With DFT-r2SCAN, we obtain for L10 PtCo a N(E) within ~0.2 eV of EF of 0.735 states/eV per atom, an average vF of 4.696 10⁵ m/s, a spin polarization near EF of -59.57 % and a largest atomic spin magnetic moment of 2.140 μ_B. When it is measured, the ordered moment is 1.7 μB (for Co, on a powder). With PET-MAD-S 1.6 (machine-learned potential), we obtain for Al2InAs3 (P3m1, trigonal) a bulk modulus B of 63 GPa. Calculations on Ni6CoMn (P4/mmm, tetragonal) with MACE-MPA-0 (machine-learned potential) yield an arithmetic mean of the Voigt and Reuss shear moduli of 100.3 GPa, a Young's modulus (Voigt–Reuss–Hill average) of 256.7 GPa, a C11 of 285.4 GPa, a C12 of 152.8 GPa, a C13 of 147.4 GPa and a C33 of 284.2 GPa. Calculations on MgPbSb4O12 (P-31m, trigonal) with DFT-PBEsol yield a V/N of 13.1 Å³ per atom. With DFT-PBEsol, we obtain for a sheet of WSSe (-1.2% biaxial strain in its plane) an elastic strain energy of 4.793 meV atom⁻¹ and an avg. in-plane σ2D (tension > 0) of -2.124 N/m. With MACE-MPA-0 (machine-learned potential), we obtain for GaCu2Ag (P4/mmm, tetragonal) (remark: doubtful: it relaxed to a cell whose proportions differ from the given one's by over 8%) a lowest zone-center optical phonon frequency (negative if imaginary) of 110.3 cm⁻¹. With DFT-PBE, we obtain for TaInS2 (P-6m2) a length of lattice vector a of 3.333 angstrom, a length of lattice vector c of 8.936 angstrom, a mass per unit volume of 6.950 g/cm3 and a nearest-neighbor distance averaged over all atoms of 2.585 angstrom. With SevenNet-0 (machine-learned potential), we obtain for VLaBa2O6 (C2/m, monoclinic) an arithmetic mean of the Voigt and Reuss shear moduli of 26.01 GPa, a Young's modulus (Voigt–Reuss–Hill average) of 72.79 GPa, an isotropic Poisson ratio (VRH) of 0.399, a polycrystalline longitudinal sound velocity of 5.097 km s⁻¹, a transverse elastic wave velocity in the polycrystal of 2.089 km s⁻¹ and a Debye temperature from elastic wave velocities of 281.7 K.